Crystal & Symmetry & Method & Result & measured \\
\hline
rock-salt zirconium(III) nitride & Fm$\bar{3}$m & optB88-vdW & elastic constant C44 115.7 GPa; Poisson's ratio (Hill average) 0.255; longitudinal speed of sound in a polycrystal 7.942 km/s; transverse speed of sound in a polycrystal 4.555 km/s; elastic Debye temperature 655.5 K & C44 138 GPa (295 K, neutron scattering), Poisson's ratio 0.25, Debye temperature 515 K (B1, calorimetric, computed per mole of metal atoms only, low-temperature specific heat) \\
ordered Ge$_{0.125}$Si$_{0.875}$C & P3m1 & PET-OMat-S (machine-learned potential) & elastic constant C44 153.4 GPa; Poisson's ratio (Hill average) 0.161; Vickers hardness (empirical estimate) 26.83 GPa; longitudinal speed of sound in a polycrystal 11.14 km/s; transverse speed of sound in a polycrystal 7.077 km/s; elastic Debye temperature 1052 K & - \\